{"formula": "ordered In2S1.5Te1.5", "sg": "C2/m, no. 12", "xc": "LDA", "formation energy [eV/atom]": -0.41}
{"formula": "ordered Zr0.5Hf0.5Si", "sg": "Pmmn, no. 59", "xc": "rSCAN", "remark": "doubtful: it includes the strain energy of another functional's geometry", "formation energy [eV/atom]": -0.52}
{"formula": "WRu", "sg": "P-6m2", "xc": "vdW-DF-C09", "formation energy [eV/atom]": 0.09}
{"formula": "KScTi2O6", "sg": "I-42m, no. 121", "xc": "PBE", "formation energy [eV/atom]": -2.85}
{"formula": "La2CdGa", "sg": "Amm2, no. 38", "xc": "RPBE", "formation energy [eV/atom]": -0.39}
{"formula": "ordered GaP0.4As0.4Sb0.2", "sg": "Imm2, no. 44", "xc": "PBEsol", "formation energy [eV/atom]": -0.28}
{"formula": "Ti7Nb2", "sg": "P-6m2, no. 187", "xc": "PET-MAD-S 1.6 (machine-learned potential)", "formation energy [eV/atom]": 0.04}
{"formula": "ordered Ga0.8Al0.2P0.2As0.8", "sg": "Cm, no. 8", "xc": "PBEsol", "formation energy [eV/atom]": -0.35}
{"formula": "MgGeZn2O4", "sg": "Ima2", "xc": "MACE-MPA-0 (machine-learned potential)", "formation energy [eV/atom]": -1.61}
{"formula": "iron diantimonide", "sg": "Pnnm, no. 58", "case": "started as Pnnm", "xc": "LDA", "remark": "doubtful: it includes the strain energy of another functional's geometry", "formation energy [eV/atom]": -0.02, "lab value": "formation enthalpy = -15.1 kJ/mol (298 K)"}
{"formula": "MnRhNiPb", "sg": "F-43m, no. 216", "xc": "PET-OMat-S (machine-learned potential)", "formation energy [eV/atom]": 0.06}
{"formula": "Na2BaSi4", "sg": "Ima2", "xc": "LDA", "remark": "doubtful: it includes the strain energy of another functional's geometry", "formation energy [eV/atom]": -0.17}
{"formula": "La3Mg", "sg": "Pm-3m", "xc": "PBEsol", "formation energy [eV/atom]": -0.03}
{"formula": "VPtSe4", "sg": "P2/m", "xc": "WC", "remark": "doubtful: it includes the strain energy of another functional's geometry", "formation energy [eV/atom]": -0.47}
{"formula": "ordered Ga0.5Al0.5Ni", "sg": "Fm-3m, no. 225", "xc": "r2SCAN", "formation energy [eV/atom]": -0.52}
{"formula": "NaInBr4", "sg": "P3m1, no. 156", "xc": "r2SCAN+D4", "remark": "doubtful: it includes the strain energy of another functional's geometry", "formation energy [eV/atom]": -1.09}
{"formula": "ZnSnPSb", "sg": "I2_12_12_1, no. 24", "xc": "PBEsol", "formation energy [eV/atom]": -0.06}
{"formula": "copper gallium diselenide", "sg": "I4_1/amd, no. 141", "xc": "r2SCAN", "remark": "doubtful: it includes the strain energy of another functional's geometry", "formation energy [eV/atom]": -0.31, "lab value": "CuGaSe2 (I-42d): formation enthalpy = -0.8203 eV/atom"}
{"formula": "Ge2SeTe", "sg": "R-3m", "xc": "SCAN", "remark": "doubtful: it includes the strain energy of another functional's geometry", "formation energy [eV/atom]": -0.09}
{"formula": "NbMoS4", "sg": "P2/m, no. 10", "xc": "PBE", "remark": "doubtful: it includes the strain energy of another functional's geometry", "formation energy [eV/atom]": -0.81}
{"formula": "ordered AgCl0.5I0.5", "sg": "R-3m, no. 166", "xc": "r2SCAN", "remark": "doubtful: it includes the strain energy of another functional's geometry", "formation energy [eV/atom]": -0.48}
{"formula": "KInF4", "sg": "I-4m2", "xc": "PBEsol", "formation energy [eV/atom]": -2.49}
{"formula": "La2ScInO6", "sg": "Fm-3m", "xc": "rSCAN", "remark": "doubtful: it includes the strain energy of another functional's geometry", "formation energy [eV/atom]": -3.13}
{"formula": "ScAlTa2O8", "sg": "Imm2, no. 44", "xc": "LAK", "remark": "doubtful: it includes the strain energy of another functional's geometry", "formation energy [eV/atom]": -3.38}
{"formula": "lead iron tantalate", "sg": "Fm-3m, no. 225", "case": "spins ferromagnetic", "xc": "r2SCAN", "formation energy [eV/atom]": -2.01}
{"formula": "ordered Sn0.5Si0.5O2", "sg": "I4_1md, no. 109", "xc": "r2SCAN+rVV10", "remark": "doubtful: it includes the strain energy of another functional's geometry", "formation energy [eV/atom]": -2.35}
{"formula": "klockmannite CuSe", "sg": "P63/mmc", "case": "started as P63/mmc", "xc": "r2SCAN", "remark": "doubtful: it includes the strain energy of another functional's geometry", "formation energy [eV/atom]": -0.19, "lab value": "formation enthalpy = -0.21 eV/atom (298 K, thermochemical tables)"}
{"formula": "O3-potassium chromium disulfide", "xc": "PBE", "formation energy [eV/atom]": -0.94}
{"formula": "ordered In0.5Ga0.5Se", "sg": "R3m, no. 160", "xc": "PET-MAD-S 1.6+D3(BJ) (machine-learned potential)", "formation energy [eV/atom]": -0.65}
{"formula": "RuCo3N", "sg": "C2", "xc": "PET-OMat-S (machine-learned potential)", "formation energy [eV/atom]": 0.30}
{"formula": "InGaAlP3", "sg": "P3m1, no. 156", "xc": "AM05", "formation energy [eV/atom]": -0.36}
{"formula": "PbSn2SSe2", "sg": "P3m1, no. 156", "xc": "PBEsol", "formation energy [eV/atom]": -0.48}